First-principles data

With HSE06, we obtain for an Au-for-Hg substitution in Cu$_{2}$HgSnS$_{4}$ (I$\bar{4}$2m, no. 121) (sublattice concentration 1/4) a theoretical largest gap near E$_{F}$ of 0.711 eV and a theoretical energy gap between occupied and unoccupied states of 0.000 eV. Measurements on undoped Cu2HgSnS4 (I-42m) find a band gap of 0.83 eV (powder, UV/Vis/NIR diffuse reflectance).
With PBEsol, we obtain for Pb$_{3}$CdSnTe$_{5}$ (Cm, no. 8) (remark: doubtful: it relaxed to a cell whose proportions differ from the given one's by over 8%) a theoretical E$_{gap}$ of 0.3 eV.
Calculations on a neutral Ge-site vacancy in ScGeNbO$_{6}$ (P4$_{2}$nm, no. 102) (36-atom supercell, referenced to the pure elements) with HSE06 (remark: doubtful: it includes the strain energy of another functional's geometry) yield a formation enthalpy of 11.8 eV.
Calculations on ordered ScP$_{0.5}$Sb$_{0.5}$ (P4/mmm, no. 123) with PBEsol yield a volume of 21 A^3/atom.
Calculations on cubic perovskite BaFeO$_{3}$ with r²SCAN-L yield a density of states N(E) averaged over approximately E$_{F}$ ± 0.4 eV of 0.226 states/eV per atom and a maximum site-projected spin moment of 3.000 μB.
Calculations on a neutral Pd vacancy (site 3 of 4) in Pd9Ag2Sn (P4/mmm) (24-atom cell) with r2SCAN yield an average outward displacement of the defect's nearest neighbors of -0.022 Å and a largest displacement of a host atom of 0.041 Å.
Calculations on the (11-20) surface of ZnSe (R3m) (4.0 Å film) with HSE06 yield an electron affinity χ of 2.9 eV. In experiments on ZnSe (cubic, F-43m), the electron affinity is 4.09 eV.
Calculations on Cd3Y3Au2Ag (P-62m) with MACE-MPA-0 (machine-learned potential) yield a ΔE$_{f}$ of -0.6 eV per atom.
With LDA, we obtain for a Zn-for-Ca substitution in Li$_{2}$CaMgCl$_{6}$ (R3, no. 146) (sublattice concentration 1/4) (remark: doubtful: it includes the strain energy of another functional's geometry) an energy of substitution of 4.3 eV.
Calculations on the (110) surface of Nb4W3Mo4 (C2/m) (13.3 Å film) with r2SCAN yield an E$_{vac}$ − E$_{F}$ of 4.3 eV.
With r2SCAN, we obtain for TaMo$_{3}$Rh$_{2}$Co$_{2}$ (Fmm2, no. 42) a compression modulus of 271 GPa.
Calculations on a neutral Y-on-Ca antisite defect in CaYSe$_{2}$F (P4/nmm, no. 129) (30-atom supercell, referenced to the pure elements) with LDA (remark: doubtful: it includes the strain energy of another functional's geometry) yield a formation enthalpy of -1.1 eV.